MACE-MPA-0 (machine-learned potential) run on Mg₃Sc₃Tl₂ (space group Amm2, #38) finished: average volume per atom = 23.3 Å^3/atom
PBE run on LuInO₃ (space group I4/mcm, #140) finished: average volume per atom = 13.3 Å^3/atom
PBE+D3(BJ) run on LaOBiS2 (space group P4/nmm), +1.5% uniaxial strain along [110] finished: average volume per atom = 22.7 Å^3/atom
PET-MAD-S 1.6 (machine-learned potential) run on zinc-blende aluminium phosphide finished: average volume per atom = 20.5 Å^3/atom
SevenNet-0 (machine-learned potential) run on TiTa₂Nb₂N₅ (space group C2/m, #12), under biaxial strain of +1% in the (010) plane finished: average volume per atom = 11.0 Å^3/atom
PBEsol run on fcc cobalt metal finished: average volume per atom = 10.5 Å^3/atom; vs experimental value: volume = 11.17 Å³/atom (diffraction)
RPBE run on CaF2-type platinum dialuminide, under biaxial strain of +1% in the (001) plane finished: average volume per atom = 18.1 Å^3/atom; vs experimental value: unstrained PtAl2 (Fm-3m): volume = 17.20 Å³/atom (diffraction)
MACE-MPA-0 (machine-learned potential) run on Ga₆PNAs₃Sb (space group Cm, #8), under biaxial strain of -1% in the (010) plane finished: average volume per atom = 21.5 Å^3/atom
PBEsol run on Ba₂SrSn₃O₉ (space group Cmmm, #65) finished: average volume per atom = 13.9 Å^3/atom
PBE run on BiGeSbTe4 (space group I-4m2) finished: average volume per atom = 34.1 Å^3/atom
PET-OMat-S+D3(BJ) (machine-learned potential) run on Ti₃SiO₈ (space group R3̄, #148) finished: average volume per atom = 9.0 Å^3/atom
MACE-MPA-0+D3(BJ) (machine-learned potential) run on anhydrous lithium hydroxide (space group Cmcm, #63) finished: average volume per atom = 7.6 Å^3/atom; vs experimental value: LiOH (P4/nmm): volume = 9.08 Å³/atom (diffraction)
PET-MAD-S 1.6 (machine-learned potential) run on ZnPtAs₂ (space group R3m, #160) finished: average volume per atom = 21.9 Å^3/atom
PBE run on wolfram finished: average volume per atom = 16.0 Å^3/atom; vs experimental value: volume = 15.85 Å³/atom (diffraction)
PET-OMat-S (machine-learned potential) run on Nb₄AlC₃ (space group P6₃/mmc, #194) finished: average volume per atom = 13.2 Å^3/atom
PBE run on bismuth antimonide (space group P2₁/m, #11), -1% strain applied along the [001] axis finished: average volume per atom = 34.4 Å^3/atom
PBEsol run on polar orthorhombic zirconium oxide finished: average volume per atom = 11.2 Å^3/atom; vs experimental value: volume = 11.28 Å³/atom (diffraction)
EAM (force field) run on ZrW2Mo (space group P2/m) finished: average volume per atom = 17.0 Å^3/atom
PBE run on SrPbTi₂O₆ (space group I4mm, #107), +0.75% strain applied along the [100] axis finished: average volume per atom = 13.0 Å^3/atom
PET-OMat-S (machine-learned potential) run on cerium metal (space group Fm3̄m, #225), initial structure: fcc finished: average volume per atom = 26.4 Å^3/atom; vs experimental value: Ce (P63/mmc): volume = 34.38 Å³/atom (diffraction)
PBE run on Ru₃Ga (space group P6₃/mmc, #194) finished: average volume per atom = 14.0 Å^3/atom
PBEsol run on ordered LiGa₀.₅Al₀.₅O₂ (space group C2/m, #12), under biaxial strain of -1.5% in the (010) plane finished: average volume per atom = 8.3 Å^3/atom
CHGNet 0.3.0 (machine-learned potential) run on Cu3Mg2CdSb4 (space group P-42m), at 4 GPa finished: average volume per atom = 23.7 Å^3/atom
PBE run on LiNiP (space group Pnma, #62) finished: average volume per atom = 12.5 Å^3/atom
SevenNet-0 (machine-learned potential) run on InAlSn4C2 (space group P-6m2) finished: average volume per atom = 21.4 Å^3/atom
LDA run on layered lithium cobaltate, +1.5% strain applied along the [0001] axis finished: average volume per atom = 7.7 Å^3/atom; vs experimental value: unstrained LiCoO2 (R-3m): volume = 8.06 Å³/atom (diffraction)
PBEsol run on CdAl₂HfO₆ (space group P3̄m1, #164), under biaxial strain of -1.5% in the (0001) plane finished: average volume per atom = 11.1 Å^3/atom
PBEsol run on Li4CaN2 (space group I41/amd), -2.4% biaxial strain in the (001) plane finished: average volume per atom = 12.2 Å^3/atom
PBE run on AuAlCr4S8 (space group F-43m) finished: average volume per atom = 18.3 Å^3/atom
r2SCAN run on ordered In₀.₅Al₀.₅P (space group P4̄m2, #115) finished: average volume per atom = 22.9 Å^3/atom
r2SCAN run on CaCu5-type SrCu5 (space group P6/mmm) finished: average volume per atom = 15.7 Å^3/atom; vs experimental value: volume = 16.21 Å³/atom (diffraction)
LDA run on tungsten disulphide (space group P6₃/mmc, #194) finished: average volume per atom = 17.1 Å^3/atom; vs experimental value: volume = 17.68 Å³/atom (diffraction)